Calculated properties

melilite-type Sr2CdGe2OS6; vdW-DF-cx; ΔHf: -1.29 eV/atom
TbFeO3 in Pnma; PBE0; static εr: 25.6 [lab value: static permittivity 22.6 (orthorhombic perovskite, single crystal, along b, 300 K, infrared reflectivity fit)]
Na3Sn2ClF6 in R-3c; HSEsol; ΔHf: -2.45 eV/atom
paraelectric SbSI in Pnma; r2SCAN+D3; B0: 20 GPa
orthorhombic LaGaO3 in Pnma; r2SCAN+D4; B0: 184 GPa [lab value: bulk modulus 165 GPa (second-order Birch-Murnaghan fit to published V-P data)]
lawrencite (FeCl2); PET-OMATPES (a learned potential that was trained on r2SCAN), at its own relaxed structure and not DFT's; V/N: 22.1 Å³ per atom [lab value: volume 21.91 Å³/atom (diffraction)]
euclase (BeAlSiO4(OH)); PBEsol, at 300 K with vibrations, on the crystal relaxed again in that; V/N: 8.8 Å³ per atom [lab value: volume 8.67 Å³/atom (diffraction)]
alpha-Ti3AlC2; revTPSS (remark: without LO-TO splitting); highest phonon wavenumber at q = 0 (without LO–TO splitting): 671 cm-1 [lab value: highest zone-centre phonon 658 cm⁻¹ (Raman scattering)]
BaEu2ZnO5 in Pnma, orthorhombic; r2SCAN+D3; ΔHf: -2.81 eV/atom
KAsSe2 in Cc; DFT-PBE; lattice parameter a: 7.935 Å; b: 11.228 Å; c: 12.886 Å; ∠(a, c): 107.24 °
sulvanite Cu3NbS4; vdW-DF2; lattice parameter a: 5.696 Å [lab value: a = 5.501 Å (powder XRD)]
Lu5Si3 in P63/mcm, hexagonal; DFT-r2SCAN; V/N: 22.2 Å³ per atom [lab value: volume 22.35 Å³/atom (diffraction)]
LiCa3OsO6 in R-3c, rhombohedral; MS2; lattice parameter a: 9.233 Å; c: 10.731 Å [lab value: a = 9.274, c = 10.78 Å (290 K, diffraction)]
NaV2O4 in C2/c, monoclinic; DFT-HSE06; net magnetization: 0.43 μ_B/atom
LaRu4P12 in Im-3; r2SCANh; elastic stiffness constant C33: 326 GPa; elastic stiffness constant C44: 120 GPa; elastic stiffness constant C66: 120 GPa
fluorite CdF2; OFR2 (remark: without LO-TO splitting); highest phonon wavenumber at q = 0 (without LO–TO splitting): 307 cm-1 [lab value: highest zone-centre phonon 315 cm⁻¹ (300 K, Raman scattering)]